revM06 gives NaHg₂GaTe₄ in I4̄2m, No. 121 a calculated E_gap of 2.1 eV.
DFT (PBEsol) gives Pt4AlGa3 in Im-3m (remark: doubtful: the cell and its end members may not have kept one structure) an alloy formation enthalpy from the Pm3̄m parent compounds PtAl and PtGa of 10.16 meV atom⁻¹.
DFT (r2SCAN) predicts that Ba₂GaAl₇ in P4̄m2, No. 115 has a theoretical density of 3.771 g/cm³, an avg. NN distance rNN of 2.865 Å, an a of 4.568 Å, a lattice constant c of 11.25 Å and an average nearest-neighbor distance at the 4-coordinate Ga site of 2.698 Å.
vdW-DF-cx predicts that CsCdTlF₄ in I4mm, No. 107 (remark: without LO-TO splitting) has an ω_max(Γ) of 418 cm⁻¹.
AM05 predicts that FeCo in Amm2 has a DOS near EF (about ±0.2 eV) of 1.689 states/eV per atom.
Experiment gives CuTi2Sb3 (P-4m2) a volume of 22.18 Å³/atom (diffraction). hybrid DFT (HSE06) predicts that CuTi₂Sb₃ in P4̄m2, No. 115 has a cell volume per atom of 20 Å³/atom.
optPBE-vdW gives MgHfPtZn in F4̄3m, No. 216 (remark: without LO-TO splitting) an ω_max(Γ) of 256 cm⁻¹.
In the lab, GaAl2N3 (alloy, P63mc) shows a band gap of 4.87 eV (film, optical transmittance and reflectance). DD-r2SCANH predicts that GaAl₂N₃ in Imm2, No. 44 ((001) biaxial strain, ε = +1%) has a calculated E_gap of 5.2 eV.
DFT (r2SCAN) predicts that In2Al2NP3 in Pmm2 has a min. optical phonon freq. at Γ (imag. as negative) of 70.76 cm⁻¹.
DFT (PBEsol) predicts that HfVW in P4/nmm, No. 129 has a cell volume per atom of 17 Å³/atom.
DD-RSH-CAM gives CaZn₃SeTe₃ in R3m, No. 160 (under 2 GPa pressure) a calculated E_gap of 2.9 eV.
BEEF-vdW predicts that In4Sb3Bi in P-43m (+4.5% biaxial strain in the (001) plane) has a min. optical phonon freq. at Γ (imag. as negative) of 29.24 cm⁻¹.
GLLB-SC predicts that Na₂BrCl in P4/mmm, No. 123 ((1+1) SL) has a calculated E_gap of 8.6 eV.
hybrid DFT (HSE06) gives NaMgLaAg in F4̄3m, No. 216 a calculated E_gap of 0.0 eV.
DFT (PBEsol) predicts that α-CdSO4 in Pmn21 (at 4 GPa) has a bulk modulus K of 94 GPa.
rSCAN predicts that HfZrTi₂N₄ in Cmmm, No. 65 (remark: doubtful: it includes the strain energy of another functional's geometry) has an E_f of -1.9 eV/atom.
PBEsol+D3(BJ) predicts that KAgBr₂ in P4/nmm, No. 129 has a cell volume per atom of 30 Å³/atom.
DFT (PBEsol) predicts that W2IrNi in P4/mmm (remark: without LO-TO splitting) has an ω_max(Γ) of 237 cm⁻¹.
DFT (r2SCAN) predicts that Zr4CdSiC2 in P-6m2 has an E_f of -0.8 eV/atom.
Experiment gives CdO (Fm-3m) at ambient pressure a volume of 12.94 Å³/atom (diffraction). optB88-vdW predicts that cadmium oxide (CdO) in F4̄3m, No. 216 (under 9 GPa pressure) has a cell volume per atom of 16 Å³/atom.
DFT (r2SCAN) predicts that Cd2Hg3Te5 in R3m (-3% biaxial strain in the (0001) plane, other dimensions held) has a min. optical phonon freq. at Γ (imag. as negative) of 14.35 cm⁻¹.
When Pt3In (Pm-3m) is measured, the volume is 15.86 Å³/atom (diffraction). PET-OMAD-S (machine-learned potential) predicts that Pt3In in R-3m has a cell volume per atom of 16 Å³/atom.
DFT (PBEsol) gives indium(III) telluride (In₂Te₃) in I4₁md, No. 109 a min. optical phonon freq. at Γ (imag. as negative) of 20.81 cm⁻¹.
DFT (r2SCAN) predicts that KCl₂F in P4/mmm, No. 123 has an E_f of -1.5 eV/atom.